Y2PdGe2 in P4/mbm | DFT-PBEsol | volume: 20 Å³ per atom
SrNi2P2 in I4/mmm | DFT-r2SCAN | volume: 17 Å³ per atom
Rb3KThSe4 in P1 | DFT-r2SCAN | volume: 40 Å³ per atom
CaCuO2 in P4/mmm | DFT (LDA) | volume: 11 Å³ per atom
Ag3InGa3 in P63/mmc | DFT-PBEsol | volume: 19 Å³ per atom
Hf2Ni in I4/mcm | DFT-r2SCAN | volume: 18 Å³ per atom [experiment: volume 17.95 Å³/atom (diffraction)]
Ni3Ag6InSb in Cm | DFT-PBEsol | volume: 16 Å³ per atom
PbSbO2Cl in Cmcm | DFT-PBEsol | volume: 18 Å³ per atom [experiment: volume 18.69 Å³/atom (diffraction)]
Ni4Cu4Zn in I4/mmm | DFT-PBEsol | volume: 11 Å³ per atom
InGa2N2As in Imm2 | MACE-MPA-0 (machine-learned potential) (remark: doubtful: it relaxed to a cell whose proportions differ from the given one's by over 8%) | volume: 16 Å³ per atom
HfAu4 in Fmmm | DFT (LDA) | volume: 17 Å³ per atom
PtSe in P42/m | DFT-HSE06 | volume: 20 Å³ per atom